compound  symmetry  case  functional  remark  result  experimental value
monoclinic Ce2N2Po  C2/m, No. 12  -  r2SCAN+rVV10  -  magnetic moment per atom 0.00 μ_B/atom  -
Cs3ZnH5  I4/mcm  -  r2SCAN meta-GGA  -  crystal density 3.75 g/cc; formation energy with respect to competing phases 0 meV atom⁻¹; cohesive energy E_c 2.01 eV per atom  -
GaAs doped to 10^18.5 cm⁻³ with zinc and grown at 900 °C with the anion chemical potential a fraction 1 of the way from the anion-poor to the anion-rich limit  -  -  Ours   (r2SCAN)  -  log10 of the hole concentration in cm⁻³ 18.49; supersaturation (μ − μ_sat) -0.892 eV  -
half-Heusler yttrium palladium bismuthide  -  (210) facet  r2SCAN meta-GGA  -  γ_surf 1.15 J/m2  -
HfO2 structure no. 336503 (polar orthorhombic, atoms inserted: 1 Al, atoms removed: 1 Hf and 2 O, defect charge: +1)  -  -  Ours   (PBEsol)  -  total energy change from the initial state -0.11 eV  -
orthorhombic PbTm2S4  Pnma, No. 62  -  r2SCAN meta-GGA  4f levels left out  theoretical band gap 2.67 eV  -
L10 AgAu  P4/mmm, No. 123  (101) facet  r2SCAN meta-GGA  -  γ_surf 0.91 J/m2  -
MgO: MgO with 1 C, 1 O and 3 H added, and 1 Mg removed, in charge state +1, structure 0f4af7  -  -  Ours   (PBEsol)  -  total energy change from the initial state 0.02 eV  -
rhombohedral Li6TlSbO6  R-3m, No. 166  -  r2SCAN meta-GGA  -  particle elongation (Gibbs–Wulff construction) 1; equilibrium morphology flatness 1.4; surface area fraction of the dominant form on the equilibrium crystal shape 99 %; Wulff-averaged surface energy 0.49 J/m2; formation energy of a 5-nanometer particle -1.835 eV per atom; sphericity of the Wulff shape 0.79  -
orthorhombic Li2SnPoO6  Pnn2, No. 34  -  r2SCAN+rVV10  -  magnetic moment per atom 0.00 μ_B/atom  -
monoclinic Cs2Pd3PtSb4  P2, No. 3  (001) facet, another cut  r2SCAN+rVV10  -  γ_surf 0.51 J/m2  -
monoclinic Tb2Ni2B2C2H  Pm, No. 6  no spin  r2SCAN meta-GGA  -  formation energy -0.51 eV per atom  -
ZnTe doped to 10^19.87 cm⁻³ with phosphorus and grown at 1000 °C with the anion chemical potential a fraction 0.3 of the way from the anion-poor to the anion-rich limit  -  -  VASP (PBEsol with hybrid band edges)  -  log10 of the hole concentration in cm⁻³ 19.81; acceptor transition level relative to the VBM 0.0447 eV; log10 of the compensating charge density in e/cm³ 18.94; supersaturation (μ − μ_sat) 0.279 eV  -
monoclinic Ge2SeS  P21/m, No. 11  (100) facet  band alignment in G0W0 (on r2SCAN's bands)  -  ionization energy (G0W0) 5.49 eV; G0W0 electron affinity of the most stable surface 3.77 eV  Ge2SeS (alloy, Pnma): ionisation energy = 5.6 eV (XPS)
Σ5(210) Cu boundary containing C and Y solutes  -  -  VASP (PBEsol)  -  work of separation W_sep 2.65 J/m2; segregation energy E_seg -1.65 eV per solute; e_GB 1.11 Å  -
LiLaTe2  I41/amd  -  r2SCAN+rVV10  -  volume per atom 32.1 Å³ per atom  -
hexagonal BaTh2Au2Si4  P-6m2, No. 187  (0001) facet  DFT (PBE)  -  work function φ 1.62 eV  -
SnSe grown at 400 °C with anion share 0.9, incorporating 40% SnS and 10^18.6 sodium atoms per cm³  -  -  VASP (PBEsol with hybrid band edges)  -  log10 of the hole concentration in cm⁻³ 18.73; acceptor transition level relative to the VBM 0.00154 eV; log10 concentration at the solubility limit (at./cm³) 19.83; supersaturation (μ − μ_sat) -0.330 eV  -
crystal of ZnTe with lithium doping of 10^16 per cm³, thermally annealed at 500 °C following 560 °C growth at anion share 1 under hydrogen at 10^−1 bar  -  -  HSE (33% exact exchange) defect energies in mass action  an upper limit  log10 of the compensating charge density in e/cm³ 12  -
hexagonal ZrBeSi  P63/mmc, No. 194  (10-12) facet  r2SCAN+rVV10  -  work function φ 4.47 eV  -
hexagonal LiZr2Te3  P63/mmc, No. 194  -  r2SCAN+rVV10  -  magnetic moment per atom 0.00 μ_B/atom  -
Si–O–Si dimer capped by NC– on the left and –CH3 on the right under +0.5% applied strain  -  -  VASP (PBE, initial state)  -  N(1s) core-electron binding energy shift -0.35 eV; Si 2p XPS shift of the left-hand atom 0.79 eV  -
B2 PdCu  -  -  r2SCAN meta-GGA  -  magnetic moment per atom 0.00 μ_B/atom  -
KLiO2  Cmme  -  r2SCAN+rVV10  -  theoretical band gap 3.87 eV  -